First-principles data

With r2SCAN, we obtain for As2In6N3P (P31m) (at 2 gigapascals) a volume change of -2.275 %.
Experimentally, AgAlO2 (Pna21) has a band gap of 2.95 eV (powder). Calculations on orthorhombic silver aluminate with evGW0@PBEsol yield a calculated band-gap energy of 2.41 eV.
With r2SCAN, we obtain for ordered K0.25Rb0.75ClF (Amm2) (+3.6% [001]/[100] shear strain) a calculated band-gap energy of 3.31 eV.
With BEEF-vdW, we obtain for ordered LaAlSe0.5S1.5 (Cm) an isotropic aggregate VP of 4.970 km/s, a shear sound speed (polycrystalline) of 2.902 km/s and a Debye temperature from elastic constants of 334.6 K.